First-principles data

We ran PBE+U on Ni₂Na₁₄O₉ (space group P3̄) and found that its lattice constant a is 6.630 Å and its lattice constant c is 9.426 Å.

When MgSnSe₂ (space group R3̄m) is calculated with DFT-PBEsol, the density is 5.290 g/cm³, the mean distance to the nearest neighbour is 2.821 Å, the lattice constant a is 4.048 Å, the lattice constant c is 19.97 Å and the mean distance from the Mg site to its 6 nearest neighbours is 2.768 Å.

When NbHf₂ (space group P3̄m1) is calculated with PET-OMat-S (machine-learned potential), the energy of formation is 0.15 eV/atom.

When a 2D form of Zn₂PBr (+1.5% uniaxial strain along a shortest lattice vector, other dimensions held) is calculated with PBEsol+D3 (remark: doubtful), the ionization energy is 4.39 eV.

We ran PET-MAD-S 1.6+D3(BJ) (machine-learned potential) on ordered SnS₁.₇₅Se₀.₂₅ (space group P3m1) and found that its energy of formation is -0.58 eV/atom.

We ran LAK on GaAlAs2 (space group P3m1) and found that its computed smallest direct gap is 1.606 eV.

When ScInN2 (space group R-3m) is calculated with DFT-PBE, the bulk modulus is 174 GPa.

We ran DFT (LDA) on ReTiS₂Te₂ (space group P6̄m2) (at 1 GPa) and found that its density of states within about 0.2 eV of the Fermi level is 0.772 states/eV per atom.

When Ag₂LiP (space group Fm3̄m) is calculated with SevenNet-l3i5 (machine-learned potential), the elastic constant C11 is 72.90 GPa, the elastic constant C12 is 74.92 GPa and the elastic constant C44 is 19.79 GPa.

Experiment gives AlP (F-43m) a bulk modulus of 95 GPa. We ran MACE-MPA-0 (machine-learned potential) on wurtzite AlP and found that its bulk modulus is 92 GPa.

When ZnCd₄Se₄Te (space group R3m) (-2% uniaxial strain along [0001]) is calculated with DFT-PBE, the volume is 29.5 Å³/atom.

When LiI (NaCl type, Fm-3m) is measured, the formation enthalpy is -64.6 kcal/mol (298 K). We ran DFT-PBEsol on wurtzite LiI and found that its energy of formation is -1.37 eV/atom.

We ran DFT-PBEsol on ZnCd₅S₃Se₃ (space group P3m1) and found that its volume is 25.4 Å³/atom.

In the lab, KBr (Fm-3m) shows a band gap of 7.4 eV. When rock-salt KBr is calculated with GW (G0W0 from PBE), the computed smallest direct gap is 7.177 eV.

In experiments on SnS2 (P-3m1), the band gap is 2.25 eV (2H polytype, hexagonal layered, single crystal, 300 K, FTIR optical absorption). When 2H-SnS₂ (space group P3̄m1) is calculated with DFT-PBEsol, the computed band gap is 1.12 eV.

In the lab, MoS1.5Se0.5 (alloy, P63/mmc) shows an optical gap of 1.79 eV (1 layer, photoluminescence). We ran HSE06@PBE on ordered MoS₁.₅Se₀.₅ (space group P3̄m1) (P-3m1 order with 5% unlike pairs) and found that its computed band gap is 1.01 eV.